{"compound": "cubic Na2S", "method": "rVV10", "shear modulus (isotropic average) [GPa]": 18.5, "orientation-averaged Young's modulus [GPa]": 46.2, "isotropic transverse contraction ratio": 0.246, "second-order elastic constant C11 [GPa]": 55.9, "second-order elastic constant C12 [GPa]": 17.6, "second-order elastic constant C13 [GPa]": 17.6, "measured": "C11 = 81.4 GPa (antifluorite), C12 = 33.4 GPa (antifluorite)"}
{"compound": "orthorhombic O3ScSm", "space_group": "#62", "method": "r2SCAN+D3", "shear modulus (isotropic average) [GPa]": 91.1, "orientation-averaged Young's modulus [GPa]": 234, "isotropic transverse contraction ratio": 0.285, "second-order elastic constant C11 [GPa]": 318, "second-order elastic constant C12 [GPa]": 124, "second-order elastic constant C13 [GPa]": 136}
{"compound": "tetragonal Mo2N", "space_group": "#141", "method": "r2SCANh", "shear modulus (isotropic average) [GPa]": 97.0, "orientation-averaged Young's modulus [GPa]": 265, "isotropic transverse contraction ratio": 0.367, "second-order elastic constant C11 [GPa]": 584, "second-order elastic constant C12 [GPa]": 162, "second-order elastic constant C13 [GPa]": 270, "measured": "Mo2N (fcc, Fm-3m): Young's modulus = 401 GPa (film, nanoindentation)"}
{"compound": "cubic F2Sr", "space_group": "#225", "method": "rVV10", "shear modulus (isotropic average) [GPa]": 33.4, "orientation-averaged Young's modulus [GPa]": 86.8, "isotropic transverse contraction ratio": 0.301, "second-order elastic constant C11 [GPa]": 123, "second-order elastic constant C12 [GPa]": 47.8, "second-order elastic constant C13 [GPa]": 47.8, "measured": "shear modulus = 34.6 GPa (fluorite, single crystal), Young's modulus = 90 GPa (cubic, polycrystal, 293 K, isotropic average from single-crystal data), Poisson's ratio = 0.289 (fluorite, 300 K, Hill average of single-crystal constants, ultrasonic pulse), C11 = 124 GPa (cubic, single crystal, 298 K), C12 = 42.98 GPa (300 K, ultrasonic pulse-echo)"}
{"compound": "tetragonal B4Li2O7", "space_group": "#110", "method": "HSE06+D3", "shear modulus (isotropic average) [GPa]": 47.7, "orientation-averaged Young's modulus [GPa]": 105, "isotropic transverse contraction ratio": 0.0980, "second-order elastic constant C11 [GPa]": 140, "second-order elastic constant C12 [GPa]": -4.6, "second-order elastic constant C13 [GPa]": 26.0, "measured": "C11 = 130.9 GPa (tetragonal), C12 = 3.57 GPa (tetragonal (4mm), single crystal), C13 = 29.7 GPa (single crystal, 298 K)"}
{"compound": "pyrite FeS2", "space_group": "Pa-3", "method": "DFT-PBEsol", "shear modulus (isotropic average) [GPa]": 153, "orientation-averaged Young's modulus [GPa]": 360, "isotropic transverse contraction ratio": 0.173, "second-order elastic constant C11 [GPa]": 458, "second-order elastic constant C12 [GPa]": 45.8, "second-order elastic constant C13 [GPa]": 45.8, "measured": "shear modulus = 132.5 GPa (pyrite, isotropic polycrystalline average), Young's modulus = 286.8 GPa (pyrite, 298 K, average value), Poisson's ratio = 0.15 (pyrite, isotropic polycrystalline average), C11 = 361 GPa (cubic, single crystal), C12 = 31 GPa (single crystal, ultrasonic)"}
{"compound": "rhombohedral Bi", "method": "DFT-r2SCAN", "shear modulus (isotropic average) [GPa]": 14.5, "orientation-averaged Young's modulus [GPa]": 37.3, "isotropic transverse contraction ratio": 0.289, "second-order elastic constant C11 [GPa]": 74.2, "second-order elastic constant C12 [GPa]": 24.2, "second-order elastic constant C13 [GPa]": 19.5, "measured": "shear modulus = 12.4 GPa (rhombohedral), Young's modulus = 31.7 GPa (in tension), Poisson's ratio = 0.33 (isotropic), C11 = 63.7 GPa (single crystal, 295 K), C12 = 24.7 GPa (301 K), C13 = 24.5 GPa (single crystal, 301 K, adiabatic)"}
{"compound": "rock-salt HfC", "space_group": "Fm-3m", "method": "B3LYP", "shear modulus (isotropic average) [GPa]": 191, "orientation-averaged Young's modulus [GPa]": 451, "isotropic transverse contraction ratio": 0.181, "second-order elastic constant C11 [GPa]": 489, "second-order elastic constant C12 [GPa]": 109, "second-order elastic constant C13 [GPa]": 109, "measured": "shear modulus = 179 GPa (rock salt), Young's modulus = 424 GPa (rock salt), Poisson's ratio = 0.17 (rock salt), C11 = 500 GPa, C12 = 114 GPa (B1 NaCl, 298 K)"}